Formula, Symmetry, Case, Theory, Result, lab value
monoclinic Sn3Ge5, No. 8, +2.25% shear deformation between [010] and [100], r²SCAN, density of states N(E) averaged over approximately E_F ± 0.2 eV 0.113 states/eV per atom; strain energy per atom 1.224 meV atom⁻¹; shear stress 0.636 GPa, -
Hf3CoPd2Ge3, Amm2, -, r²SCAN, density of states N(E) averaged over approximately E_F ± 0.2 eV 0.555 states/eV per atom, -
monoclinic Ir2Pd2GeSi3, No. 6, -, GGA-PBEsol, density of states N(E) averaged over approximately E_F ± 0.2 eV 0.234 states/eV per atom, -
L10 NiFe, P4/mmm, +0.75% uniaxial strain along [001], WC, density of states N(E) averaged over approximately E_F ± 0.2 eV 0.654 states/eV per atom; ⟨v_F⟩ 4.557 10⁵ m/s; spin polarization ratio near the Fermi energy -38.65 %; maximum site-projected spin moment 2.607 Bohr magnetons, "unstrained NiFe (alloy, Fm-3m): ordered moment 2.6 μB (for Fe, neutron diffuse scattering)"
trigonal MgAl2CGe, No. 156, -2.4% uniaxial strain parallel to [0001], DFT-LDA, density of states N(E) averaged over approximately E_F ± 0.2 eV 0.165 states/eV per atom; strain energy per atom 2.521 meV atom⁻¹; stress along the uniaxial loading direction (positive for tension) -2.478 GPa, -
BiRuTi2O6, R3, -, LAK, density of states N(E) averaged over approximately E_F ± 0.2 eV 0.312 states/eV per atom, -
rhombohedral Pd3Au3Sn2, No. 166, -, PW91, density of states N(E) averaged over approximately E_F ± 0.2 eV 0.407 states/eV per atom, -
orthorhombic Cu6AlGa, No. 25, -, PBE+D3, density of states N(E) averaged over approximately E_F ± 0.2 eV 0.311 states/eV per atom, -